Computed values

[rVV10] ScGe2InTe5 in P3m1: cell length a = 4.279 Å, c lattice constant = 17.20 Å, ρ_calc = 5.741 g/cm3, mean NN distance = 2.947 Å, mean bond length at the In site for 3-fold coordination = 2.892 Å
[DFT-PBEsol] Y2GaSc9N12 in C2/m (remark: doubtful: it includes the strain energy of another functional's geometry): mixing energy relative to YSc3N4 and GaSc3N4 in the Cmmm structure = 13.06 meV atom⁻¹
[TPSS] Si2GeO6 in C2 (remark: doubtful: it includes the strain energy of another functional's geometry): mixing energy relative to GeO2 and SiO2 in the P3121 structure = 16.38 meV atom⁻¹
[DFT-PBE] SnSSe in C2, Sb substitutional on Se (site 2 of 2), substitution level 1/8: cell length a = 13.27 Å, lattice parameter b = 7.563 Å, c lattice constant = 7.736 Å, mean distance between the dopant and its 3 nearest neighbours = 2.982 Å, atomic volume change ΔΩ/Ω_0 = 0.477 %
[revPBE] α-GeSe in Pnma, sheet, 2 layers: calculated energy gap = 1.05 eV; vs expt.: GeSe (Pnma): band gap 1.26 eV (nanostructure, 4 layers, diffuse reflectance)
[DFT-r2SCAN] hexagonal Ta5Si3, neutral interstitial N atom, supercell size: 32 atoms, chemical potential limit: Ta-rich: defect formation enthalpy ΔH_f = -3.58 eV
[HSE06@PBE] LiC(010) in Immm, 7.2 Å thick film: calculated energy gap = 3.90 eV
[DFT-PBEsol] HfRh3 in Pm-3m, (111) surface, 11.2 Å film: surface formation energy = 2.45 J/m2
[PW91] WCoSi(100) in Pnma, 12.0 Å thick film: density of electronic states g(E) within roughly 0.2 eV on either side of the Fermi level = 0.848 states/eV per atom
[DFT-r2SCAN] PdAs2 in Pa-3: cell length a = 6.028 Å; vs expt.: a = 5.984 Å (pyrite, 298 K)
[PET-OMat-S (machine-learned potential)] Fe2Co3Ni3 in Pmmm: shear modulus (VRH average) = 88.02 GPa, polycrystalline Young's modulus (Hill) = 227.2 GPa
[rev-vdW-DF2] In4TeSeS2 in Pm, 2D form, 2-layer (remark: doubtful): electron affinity = 5.31 eV
[DFT-PBE] ZrO2(010) in Pnma, 6.8 Å thick film: ionisation energy = 5.72 eV
[DFT-PBEsol] ZrMoN2(11-20) in P-6m2, 8.9 Å thick film: surface formation energy = 1.78 J/m2
[DFT-r2SCAN] Ti6CN5 in Cmmm: density of electronic states g(E) within roughly 0.4 eV on either side of the Fermi level = 0.381 states/eV per atom
[DFT-PBEsol] ScInN2(11-20) in R-3m, 6.5 Å thick film: surface formation energy = 2.10 J/m2
[WC] wurtzite ZnSe(11-20), 6.0 Å thick film: ionisation energy = 5.94 eV; vs expt.: ZnSe (phase not stated): ionisation energy 6.82 eV (photothreshold)
[DFT-r2SCAN] CoNi2Si6(100) in Immm, 5.6 Å thick film: E_vac − E_F = 4.97 eV
[DFT-PBEsol] Ta2Sn2Se5S3, 2D form: calculated energy gap = 0.00 eV
[r²SCAN+D3(BJ)-ATM+SOC] TiNb2TaC4 in P2/m, neutral Ti-site vacancy, 32-atom cell, chemical potentials of the pure elements (remark: doubtful: it includes the strain energy of another functional's geometry): defect formation enthalpy ΔH_f = 5.93 eV
[DFT-PBE] Au in Fm-3m: Poisson's ratio (Voigt–Reuss–Hill average) = 0.435, longitudinal sound speed in the polycrystalline material = 2.997 km/s, transverse sound velocity v_t of the polycrystalline aggregate = 1.013 km/s, Debye temperature from elastic wave velocities = 131.1 K; vs expt.: Poisson's ratio 0.44 (polycrystal, 295 K), longitudinal speed of sound 3240 m/s (293 K, hard drawn), transverse speed of sound 1.2 km/s (approximate), Debye temperature 165 K (fcc)
[LAK] Si3H in P-3m1, 2D form, 1-layer slab: electron affinity = 3.43 eV
[DFT-HSE06] cubic CaZrO3, Nb substitutional on Zr, 12.5% Nb doping (remark: doubtful): net spin magnetic moment per cell = 0.500 Bohr magnetons, maximum local spin moment = 0.277 Bohr magnetons
[DFT-PBE] rock-salt NbC in Fm-3m: density of electronic states g(E) within roughly 0.2 eV on either side of the Fermi level = 0.372 states/eV per atom, average v_F = 7.988 10⁵ m/s
[DFT-PBEsol] Sc2ZnPb in P4/mmm: calculated energy gap = 0.00 eV
[PET-OMat-S (machine-learned potential)] CoMnP2 in Pmn21, (010) surface, 15.3 Å film: surface formation energy = 2.23 J/m2
[DFT-PBE] TiTaAl4 in Amm2, Ga substitutional on Al (site 3 of 4), substitution level 1/24: cell length a = 4.001 Å, lattice parameter b = 3.925 Å, c lattice constant = 12.27 Å, mean distance between the dopant and its 12 nearest neighbours = 2.855 Å, atomic volume change ΔΩ/Ω_0 = -0.062 %
[DFT-PBE] CuAl2-type Ta2Ni in I4/mcm, (101) surface, 3.8 Å film (remark: doubtful: it includes the strain energy of another functional's geometry): surface formation energy = 2.93 J/m2
[DFT (LDA)] SnGe2SeTe2 in Cm, (010) surface, 4.2 Å film: electron affinity = 4.04 eV
[SevenNet-l3i5 (machine-learned potential)] V4Co2Ni2SiGe3 in Fmm2: bulk modulus B_0 = 211 GPa
[HSE06@PBE] Rb2Se3 in Cmc21, (110) surface, 18.7 Å film: ionisation energy = 4.53 eV
[DFT-PBEsol] SnSeTe, As substitutional on Se in a sheet, 14.3% As doping (remark: doubtful): E_vac − E_F = 4.97 eV